{"compound": "epsilon-FeSi", "system": "(1 0 0) surface plane", "method": "DFT (r2SCAN)", "work function [eV]": 4.4}
{"compound": "Si: the Si(001) surface with 3 Al and 1 O added, structure faf5ab", "method": "PBEsol", "E − E_start [eV]": -0.14}
{"compound": "rhombohedral InAlO3", "space_group": "R3c, No. 161", "method": "hybrid DFT (HSE06)", "theoretical E_g^dir [eV]": 4.12}
{"compound": "chalcopyrite CuGaS2", "method": "DFT (r2SCAN)", "theoretical density [g/cm3]": 4.41, "formation energy with respect to competing phases [meV atom⁻¹]": -79, "atomization energy per atom [eV/atom]": 3.87, "experiment": "density 4.35 g/cm³ (chalcopyrite)"}
{"compound": "tetragonal BeWO4", "space_group": "I-4, No. 82", "method": "DFT (r2SCAN)", "electron band mass [mₑ]": 3.66}
{"compound": "rutile TiO2", "space_group": "P42/mnm", "method": "DFT (r2SCAN)", "theoretical density [g/cm3]": 4.25, "formation energy with respect to competing phases [meV atom⁻¹]": 14, "atomization energy per atom [eV/atom]": 6.76, "experiment": "density 4.25 g/cm³ (rutile, synthetic), cohesive energy 6.6 eV per atom (rutile)"}
{"compound": "cubic Ca2Pt", "space_group": "Fm-3m, No. 225", "method": "DFT (PBE)", "total magnetic moment per atom [Bohr magnetons per atom]": 0.0}
{"compound": "B2 CsH", "system": "element: H, temperature: 600, vacancies: 2", "method": "PET-MAD corrected by r2SCAN, by classical dynamics", "log₁₀ D*(H) (value or upper bound, 600 K, 2% H vacancies, MD with a DFT-corrected MLIP) [cm²/s]": -5.45, "log H-ion conductivity (or upper bound) at 600 K with 2% H vacancies [log₁₀ of S/cm]": -0.52}
{"compound": "KCu4S3", "space_group": "P4/mmm", "method": "DFT (PBE)", "total magnetic moment per atom [Bohr magnetons per atom]": 0.0}
{"compound": "orthorhombic ZnSbF7", "space_group": "Imma, No. 74", "method": "hybrid DFT (HSE06)", "theoretical E_g^dir [eV]": 5.65, "theoretical band-gap energy (incl. SOC) [eV]": 5.65}
{"compound": "tetragonal KNa2VO4", "space_group": "I-42m, No. 121", "method": "hybrid DFT (HSE06)", "theoretical E_g^dir [eV]": 5.55}
{"compound": "orthorhombic Ta3N5", "method": "r2SCAN+rVV10", "cell volume per atom [A^3/atom]": 13, "experiment": "volume 12.73 Å³/atom (diffraction)"}
{"compound": "Rb3MgH5", "space_group": "Immm", "method": "DFT (r2SCAN)", "ΔH_f [eV/atom]": -0.3}
{"compound": "trigonal BeCo2O4", "space_group": "P-3m1, No. 164", "method": "hybrid DFT (HSE06)", "theoretical E_g^dir [eV]": 3.62}
{"compound": "YbRh", "space_group": "Pm-3m", "method": "r2SCAN+rVV10", "cell volume per atom [A^3/atom]": 19}
{"compound": "AlN: AlN with 1 Ge, 1 O and 1 H added, and 1 Al and 2 N removed, structure 2b5d43", "method": "PBEsol", "E − E_start [eV]": -2.36}